r2SCANh+SOC run on Ba2CuAgCd2S5 (Cm, #8), +2.25% (001) biaxial strain finished: theoretical Eg = 1.88 eV
HSE06 run on YbHgSn (P6_3mc, #186), -1% (0001) biaxial strain finished: theoretical Eg = 0.00 eV
r²SCAN run on HfTiZn2 (P4/mmm, #123) finished: theoretical Eg = 0.00 eV
HSE06+D3(BJ) run on HfSn2Se6 (C2/m, #12) finished: theoretical Eg = 0.79 eV
AM05+SOC run on Ag4NiAu (P4/mmm, #123) finished: theoretical Eg = 0.00 eV
PBEsol run on wurtzite cadmium(II) sulfide, uniaxial [0001] strain of +1% finished: theoretical Eg = 1.06 eV [expt.: unstrained CdS (P63mc): band gap = 2.42 eV (bulk)]
MS2 run on rock-salt HfN (Fm-3m) finished: theoretical Eg = 0.00 eV [expt.: band gap = 0 eV (a metal, no gap)]
HISS run on BaZnAg3 (I4mm, #107) finished: theoretical Eg = 0.00 eV
PBEsol+DMFT run on Pd3O4 (Cmmm) finished: theoretical Eg = 0.00 eV
LDA run on Ba3In2O6 (I4/mmm) finished: theoretical Eg = 0.90 eV [expt.: band gap = 2.8 eV (tetragonal, powder)]
HSE06 run on BaSrO4 (Cmmm), -0.5% biaxial strain in the (100) plane finished: theoretical Eg = 4.21 eV
PBEsol+D3 run on α-mercury(II) sulfide, -0.8% (11-20) biaxial strain finished: theoretical Eg = 0.47 eV [expt.: unstrained HgS (red, P3121): band gap = 2.07 eV]